Within DFT-PBEsol, SrAlSiH (P3m1) (-1.5% biaxial strain in the (0001) plane) is found to have a unit cell dimension a of 4.141 Å, a lattice constant c of 4.849 Å, a ρ of 3.314 g/cm3, an average nearest-neighbor distance of 2.097 Å, a shortest Al nearest-neighbour distance of 1.759 Å and a longest center-to-vertex distance in the Al coordination polyhedron of 1.759 Å. Measurements on unstrained SrAlSiH (P3m1) find a = 4.214, c = 4.952 Å (powder). Within DFT-PBEsol, ordered Sc0.25In0.25Al0.5N (R3m) is found to have a unit cell dimension a of 3.057 Å, a lattice constant c of 29.98 Å, a ρ of 5.538 g/cm3 and an average nearest-neighbor distance of 2.134 Å. Within DFT-PBEsol, anti-CdI2-type Ta2C is found to have a unit cell dimension a of 3.095 Å, a lattice constant c of 4.921 Å, a ρ of 15.21 g/cm3, an average nearest-neighbor distance of 2.178 Å and an average bond length from Ta to its 3 closest atoms of 2.178 Å. Experimentally, it has a = 3.105, c = 4.944 Å (hcp) and a density of 15.1 g/cm³ (298 K). Within DFT-PBEsol, N1 Ti1 (-2% uniaxial strain along [111]) is found to have a unit cell dimension a of 4.191 Å, a ρ of 5.585 g/cm3, an average nearest-neighbor distance of 2.096 Å, a shortest Ti nearest-neighbour distance of 2.096 Å, a longest center-to-vertex distance in the Ti coordination polyhedron of 2.096 Å and an average transverse strain of 0.530 %. Experiment gives unstrained N1 Ti1 (cubic, Fm-3m) a = 4.24 Å (298 K) and a density of 5.39 g/cm³ (298 K, from lattice constants). Within DFT-PBEsol, O3-NaRhO2 (+3% biaxial strain in the (0001) plane) is found to have a unit cell dimension a of 3.220 Å, a lattice constant c of 14.88 Å, a ρ of 5.886 g/cm3, an average nearest-neighbor distance of 2.167 Å, a shortest O nearest-neighbour distance of 2.085 Å and a longest center-to-vertex distance in the O coordination polyhedron of 2.085 Å. As measured, unstrained NaRhO2 (R-3m) has a = 3.097, c = 15.527 Å (diffraction). Within DFT-PBEsol, quartz (SiO2) (P3121) (at 2 GPa) is found to have a unit cell dimension a of 4.858 Å, a lattice constant c of 5.374 Å, a ρ of 2.725 g/cm3, an average nearest-neighbor distance of 1.619 Å, a shortest Si nearest-neighbour distance of 1.619 Å and a longest center-to-vertex distance in the Si coordination polyhedron of 1.624 Å. When SiO2 (low quartz (trigonal), P3121) at ambient pressure is measured, a = 4.91, c = 5.4 Å (low-temperature form, called beta in source). When SiO2 (quartz, P3121) at ambient pressure is measured, the density is 2.6 g/cm³ (293 K). Nb2AlC MAX phase (P63/mmc) (+1.2% uniaxial strain along [0001]) was studied in DFT-PBEsol, where its unit cell dimension a equals 3.081 Å, its lattice constant c equals 14.01 Å, its ρ equals 6.482 g/cm3, its average nearest-neighbor distance equals 2.346 Å, its shortest C nearest-neighbour distance equals 2.170 Å and its longest center-to-vertex distance in the C coordination polyhedron equals 2.170 Å. When unstrained Nb2AlC (P63/mmc) is measured, a = 3.106 Å (powder, X-ray diffraction) and the density is 6.5 g/cm³ (theoretical density from lattice parameters). NaCl-type YS (at 0.5 GPa) was studied in DFT-PBEsol, where its unit cell dimension a equals 5.449 Å, its ρ equals 4.966 g/cm3, its average nearest-neighbor distance equals 2.725 Å, its shortest S nearest-neighbour distance equals 2.725 Å, its longest center-to-vertex distance in the S coordination polyhedron equals 2.725 Å and its dilatation ΔV/V equals -0.466 %. In experiments on YS (Fm-3m) at ambient pressure, a = 5.49 Å and the density is 4.83 g/cm³.